Calculated properties

Nb18N19 (space group Pmm2)
functional: DFT-r2SCAN
magnetic moment: 0.0 μB per atom

CdZn4Se5 (space group I-4)
functional: DFT-r2SCAN
magnetic moment: 0.0 μB per atom

YSiO3F (space group P-62c)
functional: DFT-r2SCAN
magnetic moment: 0.0 μB per atom

IrGa32As7P24 (space group P-43m)
functional: r2SCANh
volume: 21 Å³ per atom

(1-10) Rb4Ag2H3I4F5 surface (space group P1)
functional: r2SCAN+rVV10
remark: perhaps lowered by a distortion
surface energy: 0.3 J/m²

Be3SeS2 (space group Cmc21)
functional: DFT-HSE06
formation energy: -1.1 eV per atom

Si3CO4 (space group Cmcm)
functional: DFT-r2SCAN
magnetic moment: 0.0 μB per atom

TiTaSe4 (space group P2/m)
functional: rev-vdW-DF2
formation energy: -1.0 eV per atom

BeB2 (space group Cmcm)
functional: DFT-r2SCAN
formation energy: -0.1 eV per atom
experimental value: BeB2 (phase not stated): formation enthalpy = -15.5 kcal/mol (298 K)

(11-20) HgBe3I6 surface (space group R-3)
functional: r2SCAN+rVV10
surface energy: 0.2 J/m²

La3NiBi (space group Pnma), (001) surface, no spin
functional: DFT-r2SCAN
work function: 2.4 eV

GeAs2O7 (space group P21/c)
functional: r2SCAN+rVV10, averaged at 300 K
mean hole mass: 6.78 mₑ

alpha-B2O3
functional: DFT-r2SCAN
bulk modulus: 52 GPa
experimental value: B2O3 (Cmc21): bulk modulus = 169 GPa (powder, synchrotron X-ray diffraction in a diamond anvil cell)

ZnAl2SnN4 (space group I-4)
functional: DFT-r2SCAN
density: 5.17 g/cm³
energy above competing phases: 14 meV/atom
cohesive energy: 4.73 eV/atom

Pt2HfS4 (space group C2/m)
functional: r2SCAN+rVV10
volume: 22 Å³ per atom

Rb2LiGaAs2 (space group Ibam)
functional: HSE06+D3
formation energy: -0.7 eV per atom